{"compound": "ordered Rb0.5K0.5Cl (110) surface", "space_group": "Fm-3m", "system": "10.8 Å thick", "method": "r2SCAN", "valence band maximum below the vacuum level [eV]": 5.79}
{"compound": "AlGa3P2SbAs", "space_group": "P1", "method": "HSE06", "enthalpy of formation [eV per atom]": -0.42}
{"compound": "hcp Cu", "space_group": "P63/mmc", "method": "r2SCAN", "DOS near EF (about ±0.4 eV) [states/eV per atom]": 0.318}
{"compound": "V2PtS6", "space_group": "C2/m", "system": "two-dimensional crystal, 1 monolayer", "method": "MGGAC", "DOS near EF (about ±0.2 eV) [states/eV per atom]": 0.163}
{"compound": "Ga2LaSi2", "space_group": "P-3m1", "method": "r2SCAN", "cell parameter a [Å]": 4.290, "lattice constant c [Å]": 6.836}
{"compound": "Ta2W6NbMo", "space_group": "Amm2", "method": "SOGGA", "DOS near EF (about ±0.4 eV) [states/eV per atom]": 0.466}
{"compound": "ZnMgSr4As4", "space_group": "Cm", "method": "HSE06", "mean bond length at the As site for 2-fold coordination [Å]": 2.695}
{"compound": "Mg2Cd2HgTe5", "space_group": "C2", "system": "neutral Hg-on-Cd antisite, 30-atom cell, from the pure elements", "method": "PBEsol", "formation enthalpy [eV]": 0.51}
{"compound": "rock-salt cadmium monosulfide", "space_group": "Fm-3m", "method": "r2SCAN", "cell parameter a [Å]": 5.460, "density [g/cm3]": 5.897, "average nearest-neighbor distance ⟨dNN⟩ [Å]": 2.730, "mean bond length at the Cd site for 6-fold coordination [Å]": 2.730, "experimental value": "a = 5.464 Å (powder); CdS (greenockite, hexagonal, P63mc): density 4.82 g/cm³"}
{"compound": "WHf2Si2", "space_group": "P4/mbm", "method": "HISS", "DOS near EF (about ±0.2 eV) [states/eV per atom]": 0.223}
{"compound": "In7CrNi8", "space_group": "Cmmm", "system": "middle pair", "method": "PBEsol", "remark": "doubtful", "energy of the pair relative to the two isolated defects [eV]": 0.042}
{"compound": "Ba3Mg4Zn2Sb6", "space_group": "P31m", "method": "HSE06", "calculated energy gap [eV]": 1.16}